DFT results

Within rVV10, C6H6N4O2 (P-1) ((100) biaxial strain, ε = +2%) (remark: doubtful) is found to have an effective mass of electrons of 2.40 m0.

Within r²SCAN, T′-type La326 (8 GPa) is found to have a lattice parameter a of 3.880 angstrom, a cell parameter along the c axis of 19.08 angstrom, a ρ of 7.285 g/cm^3, a ⟨dNN⟩ of 2.132 angstrom, a minimum first-shell coordination distance d_min of Ni of 1.940 angstrom and a longest Ni–X distance (X = first-shell neighbor) of 1.940 angstrom. Experimentally, La3Ni2O6 (I4/mmm) at ambient pressure has a = 3.969, c = 19.315 Å (298 K, diffraction).

Within PET-OMat-S (machine-learned potential), O6 Sr1 W1 Zr1 (P312) is found to have a mean atomic volume of 15.2 Å3/atom.

Within PET-MAD-S 1.6 (machine-learned potential), chalcopyrite copper indium telluride is found to have a second-order elastic constant C44 of 28.07 GPa, a Hill-averaged Poisson ratio of 0.324, a longitudinal wave speed cL in a polycrystal of 3.478 km s⁻¹, an isotropic aggregate VS of 1.774 km s⁻¹ and a Debye temperature from elastic wave velocities of 189.9 K. Experiment gives it a Poisson's ratio of 0.313, a longitudinal speed of sound of 3.516 km/s (polycrystal, 295 K, ultrasonic pulse-echo), a transverse speed of sound of 1.853 km/s (polycrystal, 295 K, ultrasonic pulse-echo) and a Debye temperature of 195.1 K (T to 0 K limit).